First-principles data

We ran rev-vdW-DF2 on ReMo2PtSe8 (P2/m) and found that its D(E) averaged from about 0.4 eV below to about 0.4 eV above E<sub>F</sub> is 0.686 states/eV per atom.
When Mn3Fe2Co2 (R3m) (+0.5% biaxial strain in the (0001) plane) is calculated with HSE06, the mean atomic volume is 10.0 Å^3/atom.
When rhombohedral Pd<sub>3</sub>Ir<sub>2</sub>Co (R32) is calculated with SevenNet-0 (machine-learned potential), the lowest ω<sub>opt</sub>(Γ) (< 0 if imaginary) is 67.18 cm⁻¹.
When orthorhombic HgPbSe<sub>2</sub> (Pmc2<sub>1</sub>) is calculated with MACE-MPA-0 (machine-learned potential), the formation enthalpy is -0.31 eV atom⁻¹.
When tetragonal La<sub>2</sub>Sb (I4/mmm) (+3.6% biaxial strain in the (001) plane) is calculated with PET-OMat-S (machine-learned potential), the strain energy per atom is 18.69 meV atom⁻¹ and the average in-plane normal stress (+ tensile, − compressive) is 2.390 GPa.
We ran r2SCAN+rVV10 on monoclinic HfZr<sub>3</sub>Se<sub>2</sub>Te<sub>6</sub> (P2/m) and found that its mass density is 6.352 g/cm³, its average nearest-neighbor distance is 2.802 Å, its a is 9.492 Å, its lattice constant b is 3.940 Å, its unit-cell edge length c is 9.616 Å and its β (conventional cell) is 91.03 degrees.
When rhombohedral MgCN<sub>2</sub> (magnesium cyanamide) (R-3m) (-2% uniaxial strain along [0001]) is calculated with r2SCAN+rVV10, the electron effective mass m* is 0.96 mₑ.
We ran HSE06 on Ba2ScRuO6 (Fm-3m) (remark: not the ground state) and found that its formation enthalpy is -2.63 eV atom⁻¹.
We ran HISS on monoclinic ZnCuS<sub>2</sub>O<sub>8</sub> (C2/m) (+2.25% biaxial strain in the (001) plane, other dimensions held) and found that its highest spin magnetic moment among all atomic sites is 0.846 μB.
When CrFeRhGe (F-43m) is calculated with HSE06 (remark: doubtful: the run may have ended in a false, metastable or unconverged electronic or spin state), the net spin moment is 1.31 Bohr magnetons per atom. In the lab, CrFeRhGe (alloy, Fm-3m) shows a saturation moment per atom of 0.725 μB (3 K, saturation magnetisation from M-H curve).
When orthorhombic TlCs<sub>2</sub>I<sub>3</sub> (Immm) is calculated with PBEsol, the formation enthalpy is -1.37 eV atom⁻¹.
When RbNaCu2H4 (F-43m) is calculated with HSE06+BSE, the binding energy of the lowest zero-momentum exciton is 0.339 eV, the lowest bright exciton energy is 2.823 eV and the refractive index at 589 nm including excitonic effects is 2.954.